Simulation summary

When rhombohedral HgHfF₆ (R3̄) is calculated with DFT-PBEsol, the lowest optical-branch frequency at the BZ center (negative for an imaginary mode) is 44.58 cm^-1, the mean high-frequency relative permittivity is 2.399, the polarization-averaged long-wavelength refractive index is 1.549 and the Δn (ne − no) is 0.011.
We ran r2SCAN+D3(BJ) on BiOF (P3m1) (remark: doubtful) and found that its lowest optical-branch frequency at the BZ center (negative for an imaginary mode) is 95.20 cm^-1.
We ran SOGGA11 on tetragonal ZrTe (zirconium monotelluride) (I4₁md) (remark: without LO-TO splitting) and found that its ω_max(Γ) is 197 cm^-1.
We ran WC on hexagonal zinc selenide (+2% (112̄0) biaxial strain) and found that its computed band-gap energy is 0.94 eV. As measured, unstrained ZnSe (wurtzite, P63mc) has a band gap of 2.8 eV (300 K, direct).
When cubic Ba₂RhVO₆ (Fm3̄m) is calculated with WC, the average volume per atom is 12.3 Å3/atom.
We ran DD-r2SCANH on orthorhombic In₃AlP₂As₂ (Amm2) and found that its computed smallest direct gap is 1.492 eV.
When orthorhombic Sc₅In₃N₈ (Immm) is calculated with PET-OMAD-S (machine-learned potential), the average volume per atom is 11.7 Å3/atom.
We ran DFT-r2SCAN on tetragonal Tl₂GeCl₅Br (I4mm) and found that its directionally averaged hole effective mass (harmonic mean) is 1.208 m0 and its highest zone-center phonon frequency of the computed cell is 304.0 cm^-1.
We ran HSE12s on trigonal SiP (silicon phosphide) (P3̄m1) and found that its computed band-gap energy is 0.93 eV. As measured, SiP (Cmc21) has a band gap of 1.71 eV.
When trigonal MgCdSnS₃ (P3m1) (+0.5% (112̄0) biaxial strain) is calculated with DFT-r2SCAN, the lowest optical-branch frequency at the BZ center (negative for an imaginary mode) is 52.60 cm^-1.
When BaSr2Lu4O9 (R3) is calculated with MACE-MPA-0 (machine-learned potential), the ΔEf is -3.46 eV atom⁻¹.
When B1 strontium oxide (-2.4% (110) biaxial strain) is calculated with WC, the computed smallest direct gap is 3.137 eV. Measurements on unstrained SrO (NaCl structure, Fm-3m) find a smallest direct gap of 5.79 eV (2 K, at X).
When tetragonal BeAg₂GeS₄ (I4̄) (+2.25% shear, axes [110] and [001]) is calculated with DFT-r2SCAN, the strain energy per atom is 0.756 meV per atom and the tangential stress is 0.550 GPa.
When Ca2Mg2AsSe2Cl (Imm2) is calculated with DFT-PBEsol, the bulk modulus K is 48 GPa.
We ran PET-OMAD-S+D3(BJ) (machine-learned potential) on rhombohedral Cd₅SSe₂Te₂ (R3m) and found that its average volume per atom is 28.7 Å3/atom.
When BaAg2Al (R-3m) is calculated with DFT-HSE06, the DOS within ~0.2 eV of EF is 0.492 states/eV per atom, the ⟨vF⟩ is 6.466 10⁵ m/s, the GH is 18.34 GPa, the Hill Young's modulus EH is 47.82 GPa, the elastic constant C11 is 87.36 GPa and the elastic constant C12 is 33.96 GPa.
When orthorhombic SnSiO₄ (Cmmm) (pressurized to 10 GPa) is calculated with DFT-HSE06, the average volume per atom is 9.5 Å3/atom.
We ran DFT-r2SCAN on tetragonal Ag₂CdGeO₄ (I4̄) and found that its ΔEf is -1.03 eV atom⁻¹.
We ran DFT-r2SCAN on orthorhombic MgGa₂Se₄ (magnesium gallium selenide) (Cmcm) and found that its DOS within ~0.4 eV of EF is 0.267 states/eV per atom.
When rhombohedral RbLuIn₂I₆ (R3) is calculated with MACE-MPA-0 (machine-learned potential), the bulk modulus K is 8 GPa.
We ran PBEsol+DMFT on hexagonal W₅MoN₆ (P6̄2m) and found that its computed band-gap energy is 0.00 eV.
We ran DFT-HSE06 on rhombohedral Al₂PSb (R3m) (constrained to the Ga₂PSb lattice) and found that its computed band-gap energy is 1.00 eV.
We ran mBEEF on tetragonal YZrIr₂Al (I4̄m2) (under uniaxial strain of +2.4% in the [001] direction) and found that its average volume per atom is 19.6 Å3/atom.
We ran DFT-r2SCAN on orthorhombic Cs₂V₂Br₅Cl (Amm2) (remark: not the ground state; doubtful) and found that its electron effective mass m* is 2.00 m0.
We ran DFT-HSE06 on tetragonal ZnSc₂ZrN₄ (I4̄) and found that its computed smallest direct gap is 3.954 eV.
When trigonal In₂GaAlP₄ (P3m1) (pressurized to 8 GPa) is calculated with PET-MAD-S 1.6 (machine-learned potential), the average volume per atom is 21.0 Å3/atom.
When orthorhombic Y₂AlSi₂ (Immm) (-1% (001) biaxial strain) is calculated with DFT-r2SCAN, the DOS within ~0.2 eV of EF is 0.438 states/eV per atom, the strain energy per atom is 2.391 meV per atom and the mean in-plane stress σ∥ (positive = tensile) is -1.879 GPa.
When rhombohedral B₂AsSb (R3m) (under uniaxial strain of -1.5% in the [11̄00] direction) is calculated with HSE12s, the computed band-gap energy is 0.96 eV.
We ran DFT-PBEsol on monoclinic K₂ThSnSeS₃ (Pm) and found that its electron effective mass m* is 0.80 m0.
We ran DFT-PBEsol on tetragonal PtRh₄Au₄ (I4/mmm) and found that its ΔEf is 0.17 eV atom⁻¹.
When trigonal HfPtSe₃Te (P3m1) is calculated with rVV10 (remark: without LO-TO splitting), the ω_max(Γ) is 202 cm^-1.
We ran PET-OMat-S+D3(BJ) (machine-learned potential) on rhombohedral NaSnSb (R3m) and found that its bulk modulus K is 26 GPa.